First-principles data

| compound | symmetry | case | method | remark | result | observed |
|---|---|---|---|---|---|---|
| cubic ZnTe | - | +2.4% uniaxial strain parallel to [001] | r²SCAN | - | volume per atom 28.8 Å³ per atom | unstrained ZnTe (F-43m): volume = 28.22 Å³/atom (diffraction) |
| WZ InP | - | -2.4% biaxial strain parallel to (11-20), zero out-of-plane strain | r²SCAN | - | E_strained − E_unstrained 15.74 meV per atom; average of the two in-plane principal stresses (tension taken as positive) -4.269 GPa | - |
| FeSi2 | P4/mmm | +1% uniaxial strain parallel to [001] | HSEsol | without LO-TO splitting | highest optical phonon frequency at Γ 571 cm-1 | - |
| Nb2Mo2CN2 | Imm2 | - | r²SCAN | - | volume per atom 11.5 Å³ per atom | - |
| MgRhCuIn | Pmmm | - | MACE-MPA-0 (machine-learned potential) | without LO-TO splitting | highest optical phonon frequency at Γ 244 cm-1 | - |
| AgBaIrH6 | F-43m | - | r²SCAN | - | conduction-band effective mass 0.66 m_0 | - |
| InBr3 | C2/m | - | MACE-MPA-0+D3(BJ) (machine-learned potential) | - | formation energy -1.15 eV per atom | formation enthalpy = -1.065 eV/atom (298 K) |
| ZrNbAlGa3 | R3m | - | PBEsol | - | compression modulus 137 GPa | - |
| LaYO3 | P-3m1 | +1% uniaxial strain along [0001] | PBEsol | - | E_strained − E_unstrained 0.413 meV per atom; uniaxial stress (+ tensile, − compressive) 1.084 GPa | - |
| InNbO4 | P2/c | - | PBEsol | - | lowest optical phonon frequency at Γ (imaginary shown as negative) 115.1 cm-1; direction-averaged lattice contribution to the thermal conductivity at 300 K 8.939 W/m·K; average lattice thermal conductivity of the isotopically pure crystal at 300 K 8.945 W/m·K | - |
| Ag2HgGeS3Se | Cm | - | LDA | - | volume per atom 22.5 Å³ per atom | - |
| Hg3SbS4 | P-43m | - | HSE06 | - | formation energy 0.01 eV per atom | - |
| KS8 | I-4m2 | - | SevenNet-0 (machine-learned potential) | doubtful: it relaxed to a cell whose proportions differ from the given one's by over 8% | lowest optical phonon frequency at Γ (imaginary shown as negative) -28.87 cm-1 | - |
| MgHfSb | P4/nmm | - | HSE06 | without LO-TO splitting | highest optical phonon frequency at Γ 257 cm-1 | - |
| BaZrS3 | R-3c | - | MS1 | - | conduction-band effective mass 0.37 m_0 | - |
| GaAl2PN2 | P3m1 | - | MS2 | - | density of electronic states g(E) within roughly 0.2 eV on either side of the Fermi level 0.085 states/eV per atom | - |